{"compound": "GeSi5", "space_group": "Imm2", "system": "at 4 gigapascals", "method": "PET-OMat-S (machine-learned potential)", "remark": "without LO-TO splitting", "ω_max(Γ) [cm⁻¹]": 519}
{"compound": "SnSi4C5", "space_group": "P3m1", "method": "PET-OMAD-S (machine-learned potential)", "remark": "without LO-TO splitting", "ω_max(Γ) [cm⁻¹]": 902}
{"compound": "Fe7Ru", "space_group": "P-6m2", "method": "DFT (PBEsol)", "remark": "without LO-TO splitting", "ω_max(Γ) [cm⁻¹]": 328}
{"compound": "GdYN2", "space_group": "P-6m2", "system": "at 10 gigapascals", "method": "DFT (PBEsol)", "remark": "without LO-TO splitting", "ω_max(Γ) [cm⁻¹]": 468}
{"compound": "Hf4AuMgAl6", "space_group": "C2/m", "method": "MACE-MPA-0 (machine-learned potential)", "remark": "without LO-TO splitting", "ω_max(Γ) [cm⁻¹]": 441}
{"compound": "YGaAlN3", "space_group": "Imm2", "method": "MACE-MPA-0 (machine-learned potential)", "remark": "without LO-TO splitting", "ω_max(Γ) [cm⁻¹]": 571}
{"compound": "Ge2SSe", "system": "sheet, +4% biaxial strain in its plane", "method": "SevenNet-l3i5 (machine-learned potential)", "remark": "without LO-TO splitting", "ω_max(Γ) [cm⁻¹]": 279}
{"compound": "SnHfGe2", "space_group": "P-4m2", "method": "PET-OMat-S (machine-learned potential)", "remark": "without LO-TO splitting", "ω_max(Γ) [cm⁻¹]": 209}
{"compound": "nickel disilicide", "space_group": "Fm-3m", "method": "DFT-LDA", "remark": "without LO-TO splitting", "ω_max(Γ) [cm⁻¹]": 343}
{"compound": "ScPb2SbO6", "space_group": "P4/mmm", "method": "DFT (PBE)", "remark": "without LO-TO splitting", "ω_max(Γ) [cm⁻¹]": 743}
{"compound": "α-cristobalite silica", "space_group": "P41212", "method": "r2SCAN meta-GGA", "remark": "without LO-TO splitting", "ω_max(Γ) [cm⁻¹]": 1199, "experimental value": "highest zone-centre phonon 1196 cm⁻¹ (powder, infrared spectroscopy)"}
{"compound": "Zn2SeTe", "space_group": "P3m1", "method": "DFT (PBEsol)", "remark": "without LO-TO splitting", "ω_max(Γ) [cm⁻¹]": 214}